Calculations on Mg₆AuBi₂ in P6̄2m with mBEEF yield an electronic density of states near the Fermi level (within about 0.4 eV) of 0.266 states/eV per atom. Calculations on a neutral Ni-on-Zn antisite in HfNi2ZnAl4 in I4/mmm (32-atom cell) with r²SCAN+rVV10 yield an electronic density of states near the Fermi level (within about 0.4 eV) of 0.417 states/eV per atom. Calculations on NiSbTe in P2₁3 with DFT-PBEsol yield an electronic density of states near the Fermi level (within about 0.4 eV) of 0.485 states/eV per atom, a Hill shear modulus of 52.15 GPa, an E_Hill of 132.5 GPa, a single-crystal elastic constant C11 of 183.0 GPa, a single-crystal elastic constant C12 of 53.04 GPa and a single-crystal elastic constant C44 of 45.00 GPa. Calculations on Pt_Au in TiCo₄Au in F4̄3m (1 out of 4) with MS0 (remark: doubtful) yield an electronic density of states near the Fermi level (within about 0.4 eV) of 0.809 states/eV per atom, a spin polarization ratio near the Fermi energy of -46.77 %, a total magnetization of the cell of 21.74 μB and a largest local spin magnetic moment μ_spin of 1.740 μB. Calculations on ScHf₃Te₈ in C2/m with rev-vdW-DF2 yield an electronic density of states near the Fermi level (within about 0.4 eV) of 0.277 states/eV per atom. With DFT-PBEsol, we obtain for Au_La⁰ (next to 2 Au and 4 Pt) in La₄Pt₃Au in Pm3̄m (32-atom host supercell) an electronic density of states near the Fermi level (within about 0.4 eV) of 0.566 states/eV per atom. Calculations on Si substituting for Al (next to 9 Al and 3 Cr) in Cr5Al8 in R3m (1 in 16) with DFT-r2SCAN (remark: doubtful: the cells may be in different spin or electronic states, so their differences needn't come from the stated change) yield an electronic density of states near the Fermi level (within about 0.4 eV) of 0.549 states/eV per atom, a spin polarization ratio near the Fermi energy of -14.32 %, a total magnetization of the cell of 15.88 μB and a largest local spin magnetic moment μ_spin of 2.653 μB. With BEEF-vdW, we obtain for V_In⁰ in BaIn₂Sb in P4mm (32-atom host supercell) an electronic density of states near the Fermi level (within about 0.4 eV) of 0.286 states/eV per atom. With r²SCAN+SOC, we obtain for Inᵢ⁰ in Au₉AgIn₂ in P4/mmm (24-atom host supercell) an electronic density of states near the Fermi level (within about 0.4 eV) of 0.307 states/eV per atom. With DFT-PBEsol, we obtain for NbMo₃N₄ in P3m1 an electronic density of states near the Fermi level (within about 0.4 eV) of 0.361 states/eV per atom, a Hill shear modulus of 229.6 GPa, an E_Hill of 570.4 GPa, a single-crystal elastic constant C11 of 624.0 GPa, a single-crystal elastic constant C12 of 215.9 GPa and a single-crystal elastic constant C13 of 216.0 GPa. Calculations on Sr_V in B2 VRu in Pm3̄m (1 out of 16) with r²SCAN+SOC yield an electronic density of states near the Fermi level (within about 0.4 eV) of 1.286 states/eV per atom. Calculations on La₂RuIrP₂O₂ in P4̄m2 with vdW-DF2 yield an electronic density of states near the Fermi level (within about 0.4 eV) of 0.182 states/eV per atom. With DFT-r2SCAN, we obtain for RuCo₃Ni₃ in I4mm an electronic density of states near the Fermi level (within about 0.4 eV) of 0.995 states/eV per atom, a spin polarization ratio near the Fermi energy of -45.39 % and a largest local spin magnetic moment μ_spin of 1.988 μB. With OFR2, we obtain for ZrIn₂Ga in P4/mmm an electronic density of states near the Fermi level (within about 0.4 eV) of 0.424 states/eV per atom. With DFT-PBEsol, we obtain for Al substituting for As in a sheet of Co2AsTe2 (1 in 7) an electronic density of states near the Fermi level (within about 0.4 eV) of 0.628 states/eV per atom. Calculations on In_Ge in BaNi₃Ge₂ in P6₃/mmc (1 out of 12) with DFT-HSE06 yield an electronic density of states near the Fermi level (within about 0.4 eV) of 0.452 states/eV per atom. Calculations on YScPt₂Ag₂ in Pm with DFT-r2SCAN yield an electronic density of states near the Fermi level (within about 0.4 eV) of 0.470 states/eV per atom and an excess enthalpy over a mechanical mixture of Cmcm YPtAg and Cmcm ScPtAg of 19.43 meV atom⁻¹. With r²SCAN+SOC, we obtain for TaCoSi in Pnma an electronic density of states near the Fermi level (within about 0.4 eV) of 0.394 states/eV per atom. With MS0, we obtain for Cu_Cr in C15 NbCr₂ in Fd3̄m (1 out of 16) (remark: doubtful: the average over energy may be far from the value at the Fermi level itself, and can even change the other way) an electronic density of states near the Fermi level (within about 0.4 eV) of 0.937 states/eV per atom. With PBEsol+D3(BJ), we obtain for Cu4O3 in I41/amd an electronic density of states near the Fermi level (within about 0.4 eV) of 0.474 states/eV per atom, a spin polarization ratio near the Fermi energy of 2.53 % and a largest local spin magnetic moment μ_spin of 0.176 μB. In experiments on it, the ordered moment is 0.46 μB (single crystal, for Cu, single-crystal neutron diffraction). Calculations on Pd₄Cu₃In₂ in C2/m with DFT-HSE06 yield an electronic density of states near the Fermi level (within about 0.4 eV) of 0.264 states/eV per atom, a Hill shear modulus of 32.35 GPa, an E_Hill of 89.94 GPa, a max. Γ phonon freq. (computed cell) of 194.7 cm-1, a VRH Poisson's ratio of 0.390 and a longitudinal sound speed in the polycrystalline material of 4.171 km/s. With DFT (LDA), we obtain for Ag₂CuAlTe₄ in C2 an electronic density of states near the Fermi level (within about 0.4 eV) of 0.565 states/eV per atom. Calculations on Nb_V (site 3 of 3) in V₁₀Si₆C in P3̄1m (1 out of 20) with DFT-PBEsol yield an electronic density of states near the Fermi level (within about 0.4 eV) of 0.684 states/eV per atom. Calculations on V_Ni⁰ (next to 12 Ni) in Ni₄Zn in R3̄m (35-atom host supercell) with DFT-PBEsol yield an electronic density of states near the Fermi level (within about 0.4 eV) of 1.277 states/eV per atom, a spin polarization ratio near the Fermi energy of -43.93 %, a total magnetization of the cell of 11.3 μB and a largest local spin magnetic moment μ_spin of 0.635 μB.